First-principles data

## ordered inverse spinel Zn2TiO4, iron dopant on a zinc site (Fe_Zn) (4-fold site), 1 of 8 replaced
HSE06 results
calculated maximum gap around the Fermi energy: 2.146 eV
calculated HOMO-LUMO gap: 2.146 eV
total spin moment m_s of the cell: 4 μ_B
maximum site-projected spin moment: 3.488 μ_B
experiment: undoped Zn2TiO4 (cubic inverse spinel, Fd-3m): optical gap = 3.44 eV (direct Tauc plot, phase assigned within multiphase powder, diffuse reflectance Tauc plot)

## Ba3NiGe2O8 (space group P-3m1)
DSH results
remark: doubtful
calculated maximum gap around the Fermi energy: 6.715 eV

## MgCdTe2 (space group Pmn21)
PBEsol results
calculated maximum gap around the Fermi energy: 1.425 eV
calculated HOMO-LUMO gap: 1.425 eV

## GeSe2 (space group I-42d), platinum dopant on a germanium site (Pt_Ge), 1 of 16 replaced
r2SCAN results
remark: doubtful
calculated maximum gap around the Fermi energy: 0.537 eV
experiment: undoped GeSe2 (P21/c): band gap = 2.74 eV (at an unstated temperature)

## In4Ga2PAs5 (space group P1), mercury dopant on an indium site (Hg_In) (site 1 of 4), 1 of 12 replaced
HSE06 results
calculated maximum gap around the Fermi energy: 0.436 eV
calculated HOMO-LUMO gap: 0.000 eV

## LiNbTe2 (space group P63/mmc)
DD-r2SCANH results
calculated maximum gap around the Fermi energy: 0.856 eV
calculated HOMO-LUMO gap: 0.856 eV

## Cu2Te2O5Cl2 (space group P-4), sulfur dopant on a chlorine site (S_Cl), 1 of 8 replaced
HSEsol results
remark: not the ground state
calculated maximum gap around the Fermi energy: 1.359 eV
calculated HOMO-LUMO gap: 1.359 eV
total spin moment m_s of the cell: 7 μ_B
maximum site-projected spin moment: 0.728 μ_B

## NaFeS2O8 (space group C2/m)
r2SCAN+rVV10 results
remark: not the ground state
calculated maximum gap around the Fermi energy: 1.575 eV
calculated HOMO-LUMO gap: 1.575 eV

## ZnTiF6 (space group R-3)
r2SCAN+D3(BJ)-ATM results
calculated maximum gap around the Fermi energy: 4.585 eV
calculated HOMO-LUMO gap: 4.585 eV

## LiNbO2 (space group P63/mmc)
DSH results
calculated maximum gap around the Fermi energy: 2.598 eV
calculated HOMO-LUMO gap: 2.598 eV

## Cd6S2SeTe3 (space group P3m1)
HLE17 results
calculated maximum gap around the Fermi energy: 0.925 eV
calculated HOMO-LUMO gap: 0.925 eV

## TlAlMo2O8 (space group P-3m1), neutral Mo vacancy, 36-atom cell
OFR2 results
remark: doubtful
calculated maximum gap around the Fermi energy: 1.232 eV